Simulation summary

Within HSE06, MgAu₂Sn (Fm-3m) (remark: without LO-TO splitting) is found to have an ω_max(Γ) of 179 1/cm.
InGa₂AlSb₄ (Amm2) was studied in PBEsol (remark: without LO-TO splitting), where its ω_max(Γ) equals 309 1/cm.
Within r2SCAN, Al₅P₃BiSb (R3m) (remark: without LO-TO splitting) is found to have an ω_max(Γ) of 443 1/cm.
Within r2SCAN, ZrNiCu (I4mm) (remark: without LO-TO splitting) is found to have an ω_max(Γ) of 239 1/cm.
Within PET-OMat-S+D3(BJ) (machine-learned potential), YScIn2N4 (I4/mmm) (at 4 GPa) (remark: without LO-TO splitting) is found to have an ω_max(Γ) of 517 1/cm.
beta-MoB (Cmcm) (+1.2% biaxial strain in the (100) plane) was studied in PBEsol (remark: without LO-TO splitting), where its ω_max(Γ) equals 675 1/cm.
Within PBEsol, TiGeO₄ (Cmmm) (-1.5% uniaxial strain along [001]) (remark: without LO-TO splitting) is found to have an ω_max(Γ) of 813 1/cm.
calcium pyroantimonate (C2/m) was studied in r2SCAN (remark: without LO-TO splitting), where its ω_max(Γ) equals 851 1/cm.
BaBSe₃ (P1) (on the lattice of BaBS3) was studied in PBEsol (remark: without LO-TO splitting), where its ω_max(Γ) equals 841 1/cm.
BaRu₂Sn (R-3m) was studied in PBEsol (remark: without LO-TO splitting), where its ω_max(Γ) equals 242 1/cm.
La₃CuGe₃ (Imm2) (-3% biaxial strain in the (001) plane, other dimensions held) was studied in MACE-MPA-0 (machine-learned potential) (remark: without LO-TO splitting), where its ω_max(Γ) equals 228 1/cm.
Ag2CdSiSe3Te (Cm) (+3% biaxial strain in the (100) plane, other dimensions held) was studied in r2SCAN (remark: without LO-TO splitting), where its ω_max(Γ) equals 374 1/cm.
Within HSE06, Mg₃RhAg₂ (P4/mmm) (remark: without LO-TO splitting) is found to have an ω_max(Γ) of 316 1/cm.
Li₂GeSSe₂ (Imm2) was studied in PBEsol (remark: without LO-TO splitting), where its ω_max(Γ) equals 374 1/cm.
BaSrAsBr (R3m) was studied in vdW-DF (remark: without LO-TO splitting), where its ω_max(Γ) equals 158 1/cm.
NbVO₅ (Pmn2₁) (+2.4% biaxial strain in the (001) plane) was studied in r2SCAN (remark: without LO-TO splitting), where its ω_max(Γ) equals 1006 1/cm.
LiZrIrSn (F-43m) was studied in HSE06 (remark: without LO-TO splitting), where its ω_max(Γ) equals 387 1/cm.
LiSrAs (P63/mmc) was studied in SOGGA11 (remark: without LO-TO splitting), where its ω_max(Γ) equals 466 1/cm.
Within PBEsol, CaGeAs₂O₈ (C2/m) (remark: without LO-TO splitting) is found to have an ω_max(Γ) of 915 1/cm.
Co₂PdSn₄ (R-3m) (+2.25% biaxial strain in the (0001) plane) was studied in HSE06 (remark: without LO-TO splitting), where its ω_max(Γ) equals 212 1/cm.
rutile tin dioxide (+3% biaxial strain in the (100) plane, other dimensions held) was studied in HSE06 (remark: without LO-TO splitting), where its ω_max(Γ) equals 707 1/cm. Experiment gives unstrained SnO2 (rutile, P42/mnm) a highest zone-centre phonon of 779.2 cm⁻¹ (powder, Raman).
Within r2SCAN+D3(BJ), HfSnPtSe6 (R3) (at 4.5 GPa) (remark: without LO-TO splitting) is found to have an ω_max(Γ) of 238 1/cm.
Within PET-OMat-S+D3(BJ) (machine-learned potential), HfZrTiS₆ (P3m1) (-1.5% uniaxial strain along [11-20]) (remark: without LO-TO splitting) is found to have an ω_max(Γ) of 365 1/cm.
antifluorite potassium sulfide (+3% uniaxial strain along [111]) was studied in PBEsol (remark: without LO-TO splitting), where its ω_max(Γ) equals 168 1/cm.